Simulation summary

Crystal  Symmetry  Method  Mean atomic volume [Å^3/atom]  lab value
witherite (BaCO3)  -  r²SCAN+rVV10  14.9  volume = 15.23 Å³/atom (diffraction)
Sn2P2S6  P1  r²SCAN+rVV10  24.4  Sn2P2S6 (P21/c): volume = 22.66 Å³/atom (diffraction)
Pb2FeOsO6  #146  r²SCAN+rVV10  12.3  -
Cs2PtHg  #164  r²SCAN  40.9  -
Cs2H17  #25  r²SCAN  20.3  -
KCrVF6  #216  r²SCAN+U  14.1  -
Cs2TiVF6  #164  r²SCAN+U  19.0  -
In2Te3  Cc  r²SCAN+rVV10  36.1  In2Te3 (F-43m): volume = 35.18 Å³/atom (diffraction)